{"formula": "Y-Co-Ga compound YCoGa₅", "sg": "P4/mmm, #123", "case": "at p = 6 GPa", "xc": "PBEsol", "volume [Å³ per atom]": 15.9}
{"formula": "SiGe", "sg": "Pmma, #51", "case": "ε_biax = -3% in the (100) plane", "xc": "GFN1-xTB (tight binding)", "volume [Å³ per atom]": 22.3}
{"formula": "BaPb₃Al₂Nb₂O₁₂", "sg": "I4mm, #107", "xc": "SevenNet-0 (machine-learned potential)", "volume [Å³ per atom]": 12.8}
{"formula": "Al₂PSb", "sg": "P3m1, #156", "xc": "PET-OMAD-S (machine-learned potential)", "volume [Å³ per atom]": 24.5}
{"formula": "cubic cadmium(II) telluride", "case": "uniaxially strained by +1.2% along [111]", "observed": "unstrained CdTe (F-43m): volume = 34.01 Å³/atom (diffraction)", "xc": "PET-OMAD-S (machine-learned potential)", "volume [Å³ per atom]": 34.4}
{"formula": "Ba3PbTi2O9", "sg": "P4mm", "case": "at 15 GPa", "xc": "PET-MAD-S 1.6 (machine-learned potential)", "volume [Å³ per atom]": 12.7}
{"formula": "zinc-blende aluminium nitride", "observed": "AlN (P63mc): volume = 10.43 Å³/atom (diffraction)", "xc": "PET-OMAD-S (machine-learned potential)", "volume [Å³ per atom]": 10.5}
{"formula": "ZrVC₂ (zirconium vanadium carbide)", "sg": "R3̄m, #166", "xc": "LDA", "volume [Å³ per atom]": 10.5}
{"formula": "NbMoPt6", "sg": "P-6m2", "case": "-1% uniaxial strain along [0001]", "xc": "rev-vdW-DF2", "volume [Å³ per atom]": 15.5}
{"formula": "Sr₂TiNbO₆ (strontium titanium niobium oxide)", "sg": "P4/mmm, #123", "case": "uniaxially strained by +2.4% along [110]", "xc": "r2SCAN", "volume [Å³ per atom]": 12.8}
{"formula": "L12 Fe₃Pt", "sg": "Pm3̄m, #221", "observed": "volume = 14.49 Å³/atom (diffraction)", "xc": "revPBE", "volume [Å³ per atom]": 13.3}
{"formula": "Cu3Au-type Pt₃Zn", "case": "uniaxially strained by +1% along [001]", "observed": "unstrained Pt3Zn (Pm-3m): volume = 14.75 Å³/atom (diffraction)", "xc": "PBE", "volume [Å³ per atom]": 15.2}